{"compound": "ordered In1.5Ga0.5O3", "space_group": "No. 146", "method": "DFT (PBE)", "V/N [Å³ per atom]": 12}
{"compound": "Sr3AlN3", "space_group": "P63/m", "method": "DFT (PBEsol)", "V/N [Å³ per atom]": 19}
{"compound": "InTaS2Se2", "space_group": "Pm", "method": "PET-OMat-S+D3(BJ) (machine-learned potential)", "V/N [Å³ per atom]": 23}
{"compound": "antiperovskite Ca3PbO", "space_group": "No. 221", "method": "DFT-LDA", "V/N [Å³ per atom]": 21, "measured": "volume = 22.77 Å³/atom (diffraction)"}
{"compound": "Bi2O3", "space_group": "No. 167", "method": "MACE-MPA-0 (machine-learned potential)", "V/N [Å³ per atom]": 17, "measured": "Bi2O3 (P-421c): volume = 16.91 Å³/atom (diffraction)"}
{"compound": "tetragonal perovskite LiLaTi2O6", "method": "MACE-MPA-0 (machine-learned potential)", "V/N [Å³ per atom]": 12}
{"compound": "MoIr", "space_group": "No. 187", "method": "DFT (PBEsol)", "V/N [Å³ per atom]": 15, "measured": "MoIr (Pmma): volume = 14.64 Å³/atom (diffraction)"}
{"compound": "C40 NbSi2", "space_group": "P6422", "method": "PET-OMAD-S (machine-learned potential)", "V/N [Å³ per atom]": 14, "measured": "volume = 14.60 Å³/atom (diffraction)"}
{"compound": "WAlN2", "space_group": "No. 156", "method": "DFT (PBEsol)", "V/N [Å³ per atom]": 11}
{"compound": "LaPd2Sb2", "space_group": "No. 129", "method": "DFT-LDA", "V/N [Å³ per atom]": 22}
{"compound": "Mo2TaNbO8", "space_group": "Cmm2", "method": "DFT (PBE)", "V/N [Å³ per atom]": 12}
{"compound": "Mg2SnS3", "space_group": "No. 164", "method": "r2SCAN+D3(BJ)", "V/N [Å³ per atom]": 20}